Calculated properties

BeAlReO6 (space group No. 113) | r²SCAN+rVV10 | shear modulus: 32.7 GPa | Young's modulus: 83.5 GPa
KLiBe2As2 (space group P-3m1) | r²SCAN+rVV10 | magnetic moment: 0.00 μB/atom
ordered Cs0.25Rb0.75Cl (space group No. 123) | evGW0 | calculated band gap: 8.69 eV
TiFeCoGa (space group F-43m) | DFT-PBE | volume: 12.3 Å³/atom
Cd2SnSe4 (space group No. 1) | r²SCAN+rVV10 | formation energy: -0.57 eV/atom
high-pressure clinoenstatite (MgSiO3) (space group No. 15) | DFT-r2SCAN | shear modulus: 84.1 GPa | Young's modulus: 205 GPa [experimental value: MgSiO3 (enstatite, orthorhombic pyroxene): shear modulus 75.7 GPa (298 K, isotropic average); MgSiO3 (phase not stated): Young's modulus 90 GPa (ceramic)]
Fr2KYCl6 (space group Fm-3m) | DFT-HSE06 | calculated least direct gap: 6.22 eV | density: 3.60 g/cm³ | energy above competing phases: -18 meV/atom
Na3TlSiO4 (space group No. 2) | DFT-r2SCAN | density: 4.72 g/cm³ | energy above competing phases: 48 meV/atom | cohesive energy: 4.42 eV/atom
Mg2In2O5 (space group No. 63) | DFT-r2SCAN | volume: 11.0 Å³/atom
Ba2FeSbO6 (space group No. 65) | PBE+U | largest atomic moment: 3.80 μB | magnetisation: 0.00 T | lead of parallel spins over the best other order: -203 meV per magnetic atom
vacancy-ordered double perovskite Cs2HfI6 | vdW-DF-cx | density: 5.25 g/cm³ | energy above competing phases: -63 meV/atom
Sc4IrB2As (space group No. 140) | DFT-r2SCAN | magnetic moment: 0.05 μB/atom
Fe2CrVO6 (space group R3) | DFT-r2SCAN | magnetic moment: 0.50 μB/atom
Rb3Co2O5 (space group No. 8) | r²SCAN+U | formation energy: -1.37 eV/atom
Ba2Ir2SbAs (space group No. 26) | DFT-r2SCAN | density: 8.76 g/cm³ | energy above competing phases: 143 meV/atom | cohesive energy: 4.69 eV/atom | states at Fermi level: 0.83 per eV per atom
RaSrHfO4 (space group No. 12) | DFT-r2SCAN | volume: 16.5 Å³/atom
La2ZnSb4 (space group No. 119) | DFT-r2SCAN | magnetic moment: 0.00 μB/atom
ScUO4 (space group No. 166) | DFT-PBEsol (remark: the magnetic order is undecided) | magnetic moment: 0.00 μB/atom
MnCrO5 (space group No. 15) | r²SCAN+U | density: 3.54 g/cm³ | energy above competing phases: 126 meV/atom | states at Fermi level: 0.17 per eV per atom
Sr(ClO4)2 (space group No. 15) | r²SCAN+rVV10 | volume: 12.3 Å³/atom [experimental value: Sr(ClO4)2 (Pbca): volume 14.79 Å³/atom (298 K, diffraction)]
La2Mn2Si2N (space group No. 12) | DFT-r2SCAN | formation energy: -0.85 eV/atom
Ag6V2F9 (space group No. 2) | r²SCAN+U (remark: the magnetic order is undecided) | magnetic moment: 0.23 μB/atom
NbCoC (space group No. 62) | DFT-r2SCAN | calculated band gap: 0.00 eV
FeSi (space group No. 119) | DFT-r2SCAN | calculated band gap: 0.00 eV [experimental value: FeSi (phase not stated): band gap 0.05 eV (100 to 170 K, transport gap from intrinsic conductivity, intrinsic conductivity Arrhenius fit)]
RbCo5In6 (space group No. 191) | DFT-r2SCAN | formation energy: 0.14 eV/atom
NbBeB (space group No. 187), pH: 7 | a Pourbaix diagram (r²SCAN, with tabulated energies of ions and oxides) | driving force to decompose in water at pH 7 and 1.23 V: 6.59 eV per atom | share of its atoms other than O and H that dissolve or leave as gas at pH 7 and 1.23 V: 17 % | volume of the solids with oxygen that it turns into at pH 7 and 1.23 V, over its own: 2.9
Y2B7C (space group No. 26) | DFT-r2SCAN | magnetic moment: 0.00 μB/atom
CsBr (space group Cmcm) | HSEsol | volume: 41.9 Å³/atom
Li2Cu3Mn5Te10 (space group P2) | r²SCAN+rVV10 | largest atomic moment: 4.19 μB | magnetisation: 0.41 T | size of the spin polarisation at Fermi level: 100 % | lead of parallel spins over the best other order: 33 meV per magnetic atom
Nd3Ru4Os2P6 (space group No. 119) | DFT-r2SCAN | shear modulus: 67 GPa | Young's modulus: 166 GPa
berlinite-type BPO4, compare: structure | DFT-PBEsol | band gap in PBEsol: 7.09 eV
Eu2PBr (space group No. 166) | r²SCAN+U | energy of the trivalent state above the divalent one: 1.35 eV per ion | shrinkage in volume from the divalent to the trivalent state: 14.6 %